Computed values

When AlGa2N3 (alloy, P63mc) is measured, the band gap is 4.09 eV (film, photoluminescence peak).
Q: What does LDA give for AlGa2N3 (P3m1) (+1.6% [0001] uniaxial strain)?
A: The calculated minimum direct energy gap is 2.330 eV.

Q: What does PET-OMat-S (machine-learned potential) give for rock-salt LaP (Fm-3m) (remark: without LO-TO splitting)?
A: The top zone-centre optical mode is 141 cm^-1.

Q: What does PBE give for Ge3N8Sn3 (R3)?
A: The θD from elastic constants is 435.2 K.

Q: What does PBEsol give for RhCo (R-3m) (-1% uniaxial strain along [1-100])?
A: The magnetic moment is 1.03 Bohr magnetons per atom.

Task: estimate the LAK result for O6RuSnSr2 (P4/mbm) (remark: doubtful: it includes the strain energy of another functional's geometry).
Answer: energy difference ΔE with respect to the I4/m ordered configuration -19.52 meV/atom

Task: estimate the PBE result for La3O6Y (P3m1).
Answer: calculated bandgap 3.91 eV

Task: estimate the revTPSS result for C7Mo6W (P-6m2) (pressurized to 4 GPa).
Answer: atomic volume 10.2 Å³/atom

Q: What does PBEsol+D3 give for Al2Ga3InSb6 (Cm)?
A: The calculated bandgap is 0.00 eV.

Q: What does PBEsol give for BaIP (Cc) ((100)-plane biaxial strain: +2.4%, cell clamped out of plane)?
A: The calculated minimum direct energy gap is 0.267 eV.

Measurements on InP (F-43m) find a volume of 25.27 Å³/atom (diffraction).
Q: What does PBE+rVV10L give for rock-salt InP (Fm-3m)?
A: The atomic volume is 20.9 Å³/atom.

Measurements on BaF2 (Fm-3m) find a band gap of 10.6 eV (probably a direct gap, at 298 K, by two-photon absorption).
Q: What does GW (G₀W₀@PBE) give for cubic BaF2?
A: The calculated bandgap is 9.68 eV.

Task: estimate the LDA result for TaVS2 (R-3m).
Answer: heat of formation -0.66 eV atom⁻¹

Task: estimate the PBEsol result for Au3Sb4Y3 (I-43d) (-1.2% equibiaxial strain in (001)).
Answer: electron effective mass m* 0.25 m₀

Experimentally, CoP (Pnma) has a volume of 11.66 Å³/atom (diffraction).
Q: What does r2SCAN give for MnP-type CoP?
A: The atomic volume is 11.2 Å³/atom.

Q: What does PET-OMAD-S (machine-learned potential) give for STeZn2 (P-4m2) ((110)-plane biaxial strain: -2.25%, cell clamped out of plane) (remark: without LO-TO splitting)?
A: The top zone-centre optical mode is 290 cm^-1.

Measurements on unstrained RuSb2 (Pnnm) find a band gap of 0.3 eV (powder, 300 K, thermal activation of conductivity).
Task: estimate the rev-vdW-DF2 result for marcasite-type RuSb2 (Pnnm) (+2% biaxial strain in the (001) plane) (remark: doubtful: the gap is so narrow that the bands may be crossed or inverted).
Answer: calculated bandgap 0.10 eV

Q: What does rSCAN give for hexagonal O3W (P6/mmm) (remark: doubtful: it includes the strain energy of another functional's geometry)?
A: The relative energy vs. the P1 polymorph is -19.17 meV/atom.

Q: What does LDA give for BiSbSe3 (Immm)?
A: The atomic volume is 26.3 Å³/atom.

Task: estimate the PET-OMat-S (machine-learned potential) result for Ba3Hf2O9Zr (P4/mmm) (+0.5% equibiaxial strain in (001)).
Answer: atomic volume 15.1 Å³/atom

Task: estimate the optB86b-vdW result for MgCo6Si4Ge2 (P3m1) (+2% biaxial strain in the (0001) plane, other dimensions held).
Answer: density of states within about 0.4 eV of the Fermi energy 0.512 states/eV per atom

Q: What does PBEsol give for anatase O2Ti (I41/amd)?
A: The relative energy vs. the Pnma polymorph is -54.62 meV/atom.

Q: What does rev-vdW-DF2 give for Mo5Se6Te4 (P3m1)?
A: The calculated bandgap is 0.00 eV.

Q: What does GW (G₀W₀@PBE) give for SSeSn2 (Pmn21)?
A: The calculated minimum direct energy gap is 1.319 eV.

As measured, NiO6Sr2Te (monoclinic distorted perovskite, C2/m) has a density of 6.15 g/cm³ (X-ray density, X-ray diffraction).
Q: What does PBEsol give for NiO6Sr2Te (I4/m) (remark: not the ground state)?
A: The cell length a is 5.507 Å, the unit-cell parameter c is 8.065 Å, the theoretical density is 6.212 g/cc and the average nearest-neighbour interatomic distance is 2.074 Å.

Q: What does PBE give for BiCs2I6Na (P4/mmm) (ordered, space group P4/mmm, 67% unlike pairs)?
A: The atomic volume is 49.7 Å³/atom.

Q: What does MACE-MPA-0 (machine-learned potential) give for BaO6SnSrTi (F-43m)?
A: The atomic volume is 13.4 Å³/atom.

Task: estimate the PBE result for Ge2Ir3Ni5Si6 (Pm).
Answer: calculated bandgap 0.00 eV

Task: estimate the SevenNet-0 (machine-learned potential) result for Ge3Ni3PtSi (Pm) (-1.6% [001] uniaxial strain).
Answer: strain energy per atom 0.737 meV/atom and stress along the uniaxial loading direction (positive for tension) -1.049 GPa

Task: estimate the LDA result for HfS2Se2W (P3m1) (remark: doubtful: it includes the strain energy of another functional's geometry).
Answer: heat of formation -0.99 eV atom⁻¹

Q: What does r2SCAN give for Al6CuRu2 (C2/m) (pressurized to 10 GPa)?
A: The density of states within about 0.2 eV of the Fermi energy is 0.191 states/eV per atom.

Task: estimate the PBEsol result for S2W (P21/c) (-3% [001] uniaxial strain) (remark: doubtful).
Answer: longest S–X distance (X = first-shell neighbor) 2.664 Å

Task: estimate the Stillinger-Weber (force field) result for a sheet of WMoS2Te2 (+2% biaxial strain in its plane).
Answer: strain energy per atom 8.687 meV/atom and average in-plane stress (tensile positive) 2.040 N/m